r2SCAN's harmonic phonons predicts that MgZn3Te4 (No. 121) has a zero-point shift of the gap at a fixed lattice, with r2SCAN's phonons of -49 meV and a shift of the gap at 300 K at a fixed lattice, with r2SCAN's phonons of -144 meV.
r2SCAN+rVV10 predicts that the (001) surface of Cu3HgTe2 (C2/m) has a surface energy of 0.23 J/m2.
r2SCAN+rVV10 with independent particles and HSE06's gap gives 8H-SiC a Abbe number of 31.2, a spread of the onset of absorption between polarisations of 0.19 eV, an electronic permittivity by independent particles of 6.24, a limiting solar efficiency of a film 500 nm thick of 0.0 % and an absorption coefficient at 589 nm of 0.00 per μm. Experimentally, SiC (phase not stated) has an electronic permittivity of 6.7 (approximate).
r2SCAN gives TlAlSiO4 (No. 62) a volume of 15.1 Å³/atom. Measurements on TlAlSiO4 (P21/c) find a volume of 15.04 Å³/atom (diffraction).
r2SCAN predicts that Ca3ZnO4 (P4/mmm) has a density of 4.04 g/cm³, an energy above competing phases of 84 meV/atom and a cohesive energy of 5.13 eV/atom.
r2SCAN+U predicts that Ca2VO3 (No. 71) has a bulk modulus of 134 GPa.
HSE06 gives AgCdGaTe3 (No. 21) (temperature: 300) a lattice thermal conductivity in its best direction at 300 K by the Boltzmann equation in HSE06 of 2.24 W/(m K), a mean lattice thermal conductivity with one isotope of each element at 300 K by the Boltzmann equation in HSE06 of 2.11 W/(m K), a share of the heat-carrying phonons' scattering that is by four-phonon collisions at 300 K by the Boltzmann equation in HSE06 of 19.4 %, a free path beyond which half of the heat is carried at 300 K by the Boltzmann equation in HSE06 of 98.2 nm, a lattice thermal conductivity along a at 300 K by the Boltzmann equation in HSE06 of 2.24 W/(m K) and a lattice thermal conductivity along b at 300 K by the Boltzmann equation in HSE06 of 1.94 W/(m K).
r2SCAN gives HgMn2Te4 (No. 227) a ratio of the second-greatest to the greatest of the three principal plasma energies of 1, a share of sunlight that a flat surface absorbs of 58 %, a transmittance of daylight through a film 10 nm thick of 41 %, a plasmonic quality −ε1/ε2 at 532 nm of 0.00, a reflectance at 532 nm of 38 % and a contrast of the reflectance between polarisations at 532 nm of 0 points.
a photodiode's simulation (drift-diffusion, with HSE06's gap and carriers and r2SCAN+rVV10's spectrum) gives Cd2ZnTe3 (Imm2) a quantum efficiency at 850 nm of 0.00 %.
r2SCAN predicts that Mg3Zr5 (No. 166) (treated as non-magnetic) has an energy of formation of 0.10 eV/atom.
r2SCAN predicts that the (10-14) surface of Li2Ti4O9 (No. 165) (remark: may be polar) has a surface energy of 1.18 J/m2.
HSE06 predicts that GeS2 (No. 227) has a calculated least direct gap of 1.41 eV.
r2SCAN, quasi-harmonic to first order gives Lu2Si2O7 (No. 12) a mean linear thermal expansion at 300 K by r2SCAN of 2.0 10⁻⁶/K, a mean linear thermal expansion from 300 to 1000 K by r2SCAN of 3.13 10⁻⁶/K, a mean Grüneisen parameter at 300 K by r2SCAN of 0.41 and a thermal pressure coefficient at 300 K by r2SCAN of 0.92 MPa/K. Experiment gives Lu2Si2O7 (C2/m) a linear thermal expansion coefficient of 5.4 10⁻⁶/K (polycrystal, 295 to 1523 K, dilatometry up to 1250 °C).
r2SCAN+rVV10 predicts that ZrSiSe (No. 129) has an energy of formation of -1.24 eV/atom.
HSE06 predicts that ZrTi2N4 (Pnma) has a calculated band gap of 1.45 eV.
an optimally tuned hybrid (PBE-based) predicts that ZnIn2Te4 (I-4) has a tuned share of exact exchange at short range of 30.6 % and a spread of the Wannier function that it's tuned on of 3.37 Å².
r2SCAN, with independent particles predicts that V2Cu (No. 11) has a film's extinction coefficient k at 365 nm of 3.40 and a film's refractive index n at 365 nm of 2.79.
PBEsol predicts that SnTaS2 (P63/mmc) has a density of 7.40 g/cm³, an energy above competing phases of -19 meV/atom and a states at Fermi level of 0.23 per eV per atom. Experimentally, SnTaS2 (P63/mmc) has a density of 7.31 g/cm³ (density from cell, neutron powder diffraction).
r2SCAN predicts that CdZnS2 (No. 115) has an energy of formation of -0.88 eV/atom.
r2SCAN predicts that Ba6ZrO8 (Fm-3m) has a static permittivity of 23.8.
r2SCAN gives the (01-12) surface of Ge5Te6 (No. 148) a surface energy of 0.14 J/m2.
r2SCAN gives the (110) surface of Al5As3S3 (No. 25) a surface energy of 0.89 J/m2.
r2SCAN+U predicts that Tl2MoF5 (C2/c) has a largest atomic moment of 1.73 μB, a magnetisation of 0.00 T and a lead of parallel spins over the best other order of -4 meV per magnetic atom.
r2SCAN+rVV10 gives Sc2Se3 (Fddd) a density of 4.55 g/cm³, an energy above competing phases of -99 meV/atom and a cohesive energy of 5.28 eV/atom. Experimentally, it has a density of 4.55 g/cm³ (Sc2S3 type, orthorhombic, 298 K) and a cohesive energy of 4.91 eV per atom (heats of formation).